1. BiSe4V in P21/m, monoclinic, starting from the P21 structure: DFT-LDA volume 29.4 Å³ per atom
2. InGa3Se2S2 in P3m1, +1% biaxial strain in the (0001) plane: PBE+D3(BJ) εzz (z normal to the (0001) plane) -0.588 %
3. MoO6W in Amm2, orthorhombic, at p = 1.5 GPa: HSE06@PBE calculated bandgap energy 2.99 eV
4. BGa5P6 in Cm, monoclinic: PET-MAD-S 1.6 (machine-learned potential) Debye temperature derived from elastic moduli 481.5 K
5. niobium indium carbide MAX phase in P63/mmc, hexagonal: revPBE average DOS within approximately ±0.2 eV of the Fermi level 0.459 states/eV per atom
6. PbSi2 in P3m1, trigonal: r2SCAN meta-GGA volume 26.1 Å³ per atom
7. SnWO5 in I4mm: DFT (PBEsol) (remark: doubtful) electron effective mass 1.09 mₑ
8. BCaNi6Zr in P4mm, tetragonal: PET-OMat-S (machine-learned potential) heat of formation -0.31 eV per atom
9. B2 NiAl in Pm-3m: DFT (PBE) bulk modulus 159 GPa; vs observed: bulk modulus 158 GPa
10. Rh in Fm-3m: DFT (PBEsol) elastic constant C44 212.9 GPa, Poisson's ratio νH in the Hill approximation 0.254, isotropic aggregate VP 6.482 km s⁻¹, speed of sound (shear waves, polycrystal) 3.724 km s⁻¹, Debye temperature derived from elastic moduli 516.7 K; vs observed: C44 184.1 GPa (single crystal, 300 K), Poisson's ratio 0.26 (fcc), longitudinal speed of sound 6190 m/s, transverse speed of sound 3470 m/s, Debye temperature 480 K (fcc)
11. Mo2N3V in P63/mmc, hexagonal: r2SCAN meta-GGA (remark: doubtful: it includes the strain energy of another functional's geometry) heat of formation -0.76 eV per atom
12. Al2GaP2Sb in P3m1, trigonal: DFT (PBE) (remark: without LO-TO splitting) highest optical phonon frequency at Γ 422 1/cm
13. Al7PAs6 in Imm2, +1% biaxial strain in the (001) plane: HSE06@PBE calculated minimum vertical band gap 2.135 eV
14. copper difluoride (CuF2), two-dimensional crystal: PBE+U max. atomic spin moment ms 0.827 μ_B
15. C5HfNb2Ta2 in R-3m, rhombohedral, -3% equibiaxial strain in (0001): DFT (PBE) average DOS within approximately ±0.2 eV of the Fermi level 0.303 states/eV per atom, strain energy per atom 41.01 meV per atom, direction-averaged in-plane stress σip (positive for tension) -19.31 GPa
16. FeMnPd6 in P4/mmm, tetragonal: revTPSS average DOS within approximately ±0.2 eV of the Fermi level 0.702 states/eV per atom, spin polarization around the Fermi energy -16.25 %, max. atomic spin moment ms 3.921 μ_B
17. lithium bismuthate (LiBiO3) in R-3c, rhombohedral: SevenNet-l3i5 (machine-learned potential) (remark: without LO-TO splitting) highest optical phonon frequency at Γ 603 1/cm
18. K2Sn2AsSb in P3m1, -1% uniaxial strain along [1-100]: DFT (PBE) (remark: doubtful: the gap is so narrow that the bands may be inverted) electron effective mass 0.42 mₑ
19. δ′-niobium(III) nitride in P63/mmc, hexagonal: DFT (PBEsol) average DOS within approximately ±0.2 eV of the Fermi level 0.310 states/eV per atom, avg. Fermi velocity vF 4.187 10⁵ m/s
20. InLi2Ni in F-43m, cubic, +1.2% equibiaxial strain in (111): SevenNet-0 (machine-learned potential) strain energy per atom 1.245 meV per atom, direction-averaged in-plane stress σip (positive for tension) 1.109 GPa
21. IrRh2Sn in I4/mmm, tetragonal: DFT (PBE) average DOS within approximately ±0.2 eV of the Fermi level 1.206 states/eV per atom, avg. Fermi velocity vF 2.127 10⁵ m/s
22. BaS6SrTi2 in P-6m2, hexagonal: MACE-MPA-0 (machine-learned potential) lowest ω_opt(Γ) (< 0 if imaginary) -91.82 1/cm
23. CdHgS2 in Cm, monoclinic, -1% strain applied along the [100] axis: Stillinger-Weber (force field) strain energy per atom 0.692 meV per atom, stress along the uniaxial loading direction (positive for tension) -0.887 GPa
24. W2Mo2S3Se5 in P3m1: PBE+D3(BJ) volume 18.8 Å³ per atom